Calculated properties

antifluorite potassium telluride, ε_biax = -0.5% in the (110) plane
functional: PBE0@PBE
theoretical Eg: 3.5 eV

Cs2S3 (dicesium trisulfide) (Cmc21), ε_biax = -1% in the (010) plane
functional: r²SCAN+rVV10
theoretical Eg: 1.7 eV

K2BaSi4 (Ima2)
functional: DFT-PBE
theoretical Eg: 1.2 eV

Pt6GeSi2 (P-62m), uniaxial [11-20] strain of -3%, laterally clamped
functional: DFT-PBEsol
theoretical Eg: 0.0 eV

Sr2ZrRuO6 (P4/mbm)
functional: DFT (LDA)
theoretical Eg: 0.0 eV

2H-silicon carbide (P63mc), shear strain of +1.5% between the [1-100] and [0001] directions
functional: GW (G₀W₀@PBE)
theoretical Eg: 3.1 eV
measured: unstrained SiC (2H, P63mc): band gap = 3.3 eV (298 K, indirect, approximate)

RbNaHI (P4mm), uniaxial [001] strain of +2%, laterally clamped
functional: DFT-PBE
theoretical Eg: 3.3 eV

Zn3SSeTe (P3m1)
functional: PBE+D3(BJ)
theoretical Eg: 0.4 eV

Co2Ni2GeSi3 (Pm), lattice fixed to that of Co2Pt2GeSi3
functional: DFT-PBE
theoretical Eg: 0.0 eV

Y2Al2GeSi (C2/m), ε_biax = +3% in the (100) plane
functional: DFT-r2SCAN
theoretical Eg: 0.0 eV

AgInTe2 (silver indium telluride) (R-3m)
functional: SCAN
theoretical Eg: 0.0 eV
measured: AgInTe2 (I-42d): band gap = 0.96 eV

2H-SnS2 (P-3m1), +2% uniaxial strain along [1-100], other dimensions held
functional: DFT-HSE06
theoretical Eg: 1.8 eV
measured: unstrained SnS2 (P-3m1): band gap = 2.28 eV (single crystal, 300 K, indirect, XPS and IPES)

NaAgO (I4/mmm)
functional: DFT-PBE
theoretical Eg: 1.3 eV

In2GaP3 (Imm2), +1.6% uniaxial strain along [010]
functional: DFT-r2SCAN
theoretical Eg: 1.3 eV

K2TeBr3I3 (R3m)
functional: HSE06@PBE
theoretical Eg: 2.1 eV

ScAlAs2 (R-3m)
functional: LDA (VWN)
theoretical Eg: 0.0 eV

Ge2Ga2O5 (P-3m1)
functional: DFT-r2SCAN
theoretical Eg: 0.8 eV

2H-CuAlO2 (P63/mmc), -1.5% uniaxial strain along [0001]
functional: GLLB-SC
theoretical Eg: 3.6 eV

Mg2SnBr6, two-dimensional structure
functional: DFT-PBEsol
theoretical Eg: 2.9 eV

Ta2NbC3 (P-3m1), at 3 GPa
functional: DFT-PBE
theoretical Eg: 0.0 eV

CoI2 (cobalt(II) iodide), two-dimensional structure, lattice fixed to that of FeI2
functional: DFT-HSE06
remark: doubtful: the run may have ended in a false, metastable or unconverged electronic or spin state
theoretical Eg: 0.0 eV

CuCrS2 (copper chromium disulfide) (R3m), biaxially strained by +2% in the (0001) plane, cell otherwise fixed
functional: DFT-PBEsol
theoretical Eg: 0.2 eV
measured: CuCrS2 (R3m): band gap = 0.83 eV (nanostructure, UV-vis-NIR absorption)

Al6P5As (P3m1)
functional: DFT-PBEsol
theoretical Eg: 1.2 eV

rhombohedral arsenic
functional: DFT-HSE06
remark: doubtful: the step to a band edge, which was taken from another method's bands, may not hold here
theoretical Eg: 0.0 eV
measured: As (amorphous): band gap = 1.18 eV (300 K)